DFT results

Calculations on B19 PdTi in Pmma (applied [001]–[100] shear of +1.12%) with PBEsol yield a softest optical mode frequency at q = 0 (negative if unstable) of 78.17 cm⁻¹.
Calculations on ScInAlN3 in P3m1 (+2% biaxial strain in the (0001) plane) with LDA yield a calculated minimum direct band gap of 2.176 eV.
With HSE06, we obtain for the potassium lutetium oxide KLuO$_{2}$ in P6$_{3}$/mmc (applied [1$\bar{1}$00]–[11$\bar{2}$0] shear of +4.5%) a calculated energy band gap of 5.3 eV.
Calculations on Pb$_{3}$Se$_{2}$Sn$_{2}$Te$_{3}$ in Imm2 with PBEsol yield an E$_{f}$ of -0.4 eV atom⁻¹.
Calculations on A15 IrV$_{3}$ with rMS-RPBEl yield an average volume per atom of 13 Å3/atom. Experimentally, IrV3 (Pm-3n) has a volume of 13.70 Å³/atom (diffraction).
Calculations on Al$_{2}$B$_{5}$N$_{6}$P in R3m with PBEsol yield an average volume per atom of 8 Å3/atom.
Calculations on intermetallic Nb$_{5}$TaSn$_{2}$ in P$\bar{4}$m2 with PET-OMAD-S (machine-learned potential) yield a softest optical mode frequency at q = 0 (negative if unstable) of 82.48 cm⁻¹.
With PET-OMAD-S (machine-learned potential), we obtain for the magnesium cadmium zinc oxide Mg$_{2}$CdZnO$_{4}$ in R3m (remark: without LO-TO splitting) a maximum zone-center phonon frequency (no LO-TO splitting) of 595 cm⁻¹.
With r²SCAN, we obtain for CsBeBr3 in Cmc21 a m$_{e}$* of 0.36 m₀.
Calculations on AuCuGaInTe$_{4}$ in I$\bar{4}$ with PBEsol yield a B$_{0}$ of 53 GPa.
With r²SCAN, we obtain for the zinc sulfide ZnS in P3m1 a lattice parameter a of 3.808 Å, a cell length c of 24.93 Å, a crystallographic density D$_{x}$ of 4.133 g cm⁻³ and an average distance from each atom to its closest neighbor of 2.334 Å. When ZnS (phase not stated) is measured, the density is 4.09 g/cm³ (300 K).
Calculations on the cobalt aluminum germanide Co$_{3}$Al$_{2}$Ge$_{2}$ in Immm (+0.5% isotropic strain within the (100) plane) with r²SCAN yield an average volume per atom of 13 Å3/atom.
Calculations on intermetallic WRuNi$_{2}$ in I$\bar{4}$m2 with RPA@r²SCAN yield an E$_{f}$ of 0.0 eV atom⁻¹.
Calculations on the strontium nickel tin germanide SrNiSn$_{2}$Ge in I4mm with HSE06 yield a near-Fermi-level density of states (DOS, window half-width ≈ 0.2 eV) of 0.251 states/eV per atom.
Calculations on intermetallic NbCoGa$_{2}$ in P4/mmm with MACE-MPA-0 (machine-learned potential) yield a softest optical mode frequency at q = 0 (negative if unstable) of 122.4 cm⁻¹.
Calculations on ScFBrI in R3m with r²SCAN+D3(BJ) yield an average volume per atom of 23 Å3/atom.